First-principles data

r2SCAN+rVV10 run on InAgAsCl (P3m1, trigonal), -1% isotropic strain within the (0001) plane finished: V/N = 27.3 Å³ per atom
MACE-MPA-0 (machine-learned potential) run on P2O2Se (I4/mmm, tetragonal) finished: V/N = 14.1 Å³ per atom
DFT-PBEsol run on SnSi4C5 (I-4m2, tetragonal), 10 GPa finished: V/N = 10.8 Å³ per atom
DFT-PBE run on In4P3Sb (R3m, rhombohedral) finished: V/N = 29.2 Å³ per atom
GFN1-xTB (tight binding) run on NiCo3Si4 (R3, rhombohedral) finished: V/N = 11.7 Å³ per atom
DFT-PBEsol run on TeO3 (R-3c) finished: V/N = 11.7 Å³ per atom; vs experimental value: volume = 11.35 Å³/atom (diffraction)
DFT-PBEsol run on SrSnO2S (P4/mmm), at 3 GPa finished: V/N = 16.5 Å³ per atom
DFT (LDA) run on Ni (Im-3m), at 2.5 GPa finished: V/N = 9.9 Å³ per atom; vs experimental value: Ni (Fm-3m) at ambient pressure: volume = 10.94 Å³/atom (diffraction)
DFT-PBE run on Al2GaN3 (Pm, monoclinic) finished: V/N = 11.0 Å³ per atom
DFT-PBE run on PbTiTa2Se8 (Cm) finished: V/N = 28.1 Å³ per atom
PET-MAD-S 1.6 (machine-learned potential) run on cubic TiSrO3 finished: V/N = 11.9 Å³ per atom; vs experimental value: volume = 11.85 Å³/atom (diffraction)
DFT-r2SCAN run on V6Na3N11 (P4bm, tetragonal), -3% uniaxial strain parallel to [100] finished: V/N = 13.7 Å³ per atom